Simulation summary

BLYP gives a (100) film of MgHfBi (about 11 Å thick ({110} on the underlying tetragonal axes)) a near-Fermi-level density of states (DOS, window half-width ≈ 0.2 eV) of 0.466 states/eV per atom.
r2SCAN gives Au substituting for Ca in cubic CaSiO3 perovskite (Pm-3m) (1 in 8) (remark: doubtful: the cell's symmetry or starting geometry may have kept it from a lower structure) an average bond length at the dopant site (12 nearest neighbors) of 2.572 Å.
HSE06 gives KRb3Cd2Cl4Br4 (#38) an E_form of -1.65 eV/atom.
r2SCAN gives BaNiZnAs2 (#119) a near-Fermi-level density of states (DOS, window half-width ≈ 0.2 eV) of 0.596 states/eV per atom.
PBEsol gives a neutral silicon monovacancy (site 6 of 10) in Sn3GeSi10 (#8) (42 atoms per supercell, pure elements as reference) an E_form of 1.75 eV.
PBEsol predicts that the Fe2PtAu(110) surface (#123) (3.8 Å thick layer) has a net magnetization of 1.67 μB per atom.
HSE06 predicts that CdHg2SeTe2 (#5) has a calculated energy band gap of 1.89 eV.
PBEsol predicts that the LaRhNiSnSb(100) surface (#129) (4.4 Å thick layer) has a surface formation energy of 1.08 J/m^2.
vdW-DF-cx gives Au2Ag (#63) a near-Fermi-level density of states (DOS, window half-width ≈ 0.4 eV) of 0.269 states/eV per atom.
r2SCAN predicts that tellurium-site iodine in MgCu2SnTe4 (#111) (on 1 of 16 sublattice sites) (remark: doubtful: the average over energy may be far from the value at the Fermi level itself, and can even change the other way) has a near-Fermi-level density of states (DOS, window half-width ≈ 0.4 eV) of 0.154 states/eV per atom.
rVV10 predicts that a (0001) thin film of Co2AlGe2 (~9 Å thick, indexed on the ordered crystal's axes, outermost Ge replaced by Ga) has an electron work function of 4.90 eV.
r2SCAN gives ScCoSn4 (#69) a length of lattice vector a of 9.037 Å, a lattice constant b of 9.037 Å and a unit-cell parameter c of 12.75 Å.
OFR2 predicts that the (110) surface of ZnV2O6 (Amm2) (5.6 Å film) has a VBM depth below vacuum of 7.42 eV.
PBEsol gives CsKPb2Br6 (#38) a me* of 0.58 mₑ.
rVV10 predicts that Hf2VSnS8 (#10) has a near-Fermi-level density of states (DOS, window half-width ≈ 0.4 eV) of 0.328 states/eV per atom, a spin polarisation of the electronic states near the Fermi level of 71.88 %, a Voigt–Reuss–Hill shear modulus of 22.54 GPa, a Hill Young's modulus EH of 56.46 GPa, a highest spin magnetic moment among all atomic sites of 1.029 μ_B and a Poisson's ratio (Hill) of 0.252.
r2SCAN+D4 gives strontium-site barium (next to 4 Ag and 3 Ga) in Sr2AgGa (#38) (on 1 of 12 sublattice sites) a ΔE_sub of 0.11 eV.
PET-OMat-S (machine-learned potential) predicts that TiRhCuSn (F-43m) has a lowest zone-center optical phonon frequency (negative if imaginary) of 100.6 1/cm.
PBEsol gives the Y5CuIn4(110) surface (#123) (4.9 Å thick layer) a surface formation energy of 1.01 J/m^2.
LDA predicts that cobalt-site nickel in YTi2Co2 (#139) (on 1 of 10 sublattice sites) has a near-Fermi-level density of states (DOS, window half-width ≈ 0.4 eV) of 0.854 states/eV per atom.
HSE06 gives Ni substituting for Sn in α-SnS (Pnma) (1 in 16) (remark: doubtful) a calculated maximum bandgap in the neighbourhood of the Fermi energy of 1.190 eV. Measurements on undoped SnS (alpha-SnS, orthorhombic Pnma) find a band gap of 1.05 eV.
r2SCAN+D3(BJ)-ATM predicts that an ultrathin sheet of Y2CBr2 (#166) (3 monolayers) has a cleavage energy of 0.21 J/m^2.
HSE06 gives a neutral Ge vacancy (site 2 of 5) in Sn6Ge5Si (P3m1) (36-atom cell) a near-Fermi-level density of states (DOS, window half-width ≈ 0.4 eV) of 0.171 states/eV per atom.
HISS+SOC predicts that the Sr2Cu2HfSe5(010) surface (#12) (4.0 Å thick layer) has a calculated energy band gap of 3.17 eV.
r2SCAN+D3(BJ) gives tellurium-site bismuth (site 2 of 2) in TeS (#19) (on 1 of 16 sublattice sites) a length of lattice vector a of 6.650 Å, a lattice constant b of 7.455 Å, a unit-cell parameter c of 10.33 Å, an average bond length at the dopant site (2 nearest neighbors) of 2.564 Å and a volumetric strain based on volume per atom of -1.755 %.
PET-OMat-S (machine-learned potential) predicts that Ni2AsPO8 (#44) has a highest Γ-point phonon frequency of the simulation cell of 826.9 1/cm.
SevenNet-0 (machine-learned potential) predicts that Ce4Cu4O4Te3S (#107) has a Voigt–Reuss–Hill shear modulus of 25.53 GPa, a Hill Young's modulus EH of 68.30 GPa, a highest Γ-point phonon frequency of the simulation cell of 378.9 1/cm, a ΔE_mix vs. P4/nmm CeCuOTe and P4/nmm CeCuOS of 3.437 meV/atom, a Poisson's ratio (Hill) of 0.338 and a polycrystalline P-wave velocity of 3.810 km s⁻¹.
r2SCAN predicts that a neutral gold monovacancy in Mn2AuC (#194) (32-site supercell) has a near-Fermi-level density of states (DOS, window half-width ≈ 0.4 eV) of 0.393 states/eV per atom, a spin polarisation of the electronic states near the Fermi level of -45.61 %, a net μ_spin per cell of 45.65 μ_B and a highest spin magnetic moment among all atomic sites of 2.947 μ_B.
r2SCAN+SOC gives the Y2HfGa2(100) surface (#127) (14.5 Å thick layer) a near-Fermi-level density of states (DOS, window half-width ≈ 0.2 eV) of 0.982 states/eV per atom.
HSE06 gives the (001) facet of SrMoO4 (strontium molybdate(VI)) (#14) (10.5 Å thick layer) a surface formation energy of 0.31 J/m^2.
HSEsol gives the RbCrSe2(11-20) surface (#164) (7.6 Å thick layer) a highest spin magnetic moment among all atomic sites of 3.285 μ_B.
PET-OMAD-S (machine-learned potential) predicts that Mo8Ru (#139) has an elastic modulus C44 of 75.80 GPa, a Poisson's ratio (Hill) of 0.357, a polycrystalline P-wave velocity of 5.955 km s⁻¹, a transverse wave speed cT in a polycrystalline solid of 2.808 km s⁻¹ and a Debye temperature derived from elastic moduli of 380.1 K.
HSE06 predicts that oxygen-site phosphorus (site 4 of 8) in HfTa2TiO8 (#8) (on 1 of 24 sublattice sites) (remark: doubtful: the cell isn't fully relaxed) has a near-Fermi-level density of states (DOS, window half-width ≈ 0.4 eV) of 0.089 states/eV per atom.